With PBEsol+DMFT at 600 K, paramagnetic, we obtain for Cr3GaN [P-4m2, #115] a mass renormalisation factor within DMFT of 3.47, a Sommerfeld coefficient γ per formula unit from DMFT of 47.4 mJ/(mol K²), a DMFT instantaneous local magnetic moment of 2.731 μB, a long-time μ_loc (DMFT) of 1.88 μB and a DMFT gap in the paramagnetic phase of 0.0 eV. With r2SCAN+DMFT at 600 K, paramagnetic, we obtain for Nb4O11Ra4 [P4/mmm, #123] a mass renormalisation factor within DMFT of 1.26, a DMFT instantaneous local magnetic moment of 1.545 μB and a DMFT gap in the paramagnetic phase of 0.0 eV. With r2SCAN+DMFT at 600 K, paramagnetic, we obtain for CaIrO3 [Pnma] a mass renormalisation factor within DMFT of 1.49, a Sommerfeld coefficient γ per formula unit from DMFT of 16.8 mJ/(mol K²), a DMFT instantaneous local magnetic moment of 1.341 μB, a long-time μ_loc (DMFT) of 0.39 μB and a DMFT gap in the paramagnetic phase of 0.0 eV. When CaIrO3 (post-perovskite, Cmcm) is measured, the band gap is 0.34 eV (resistivity).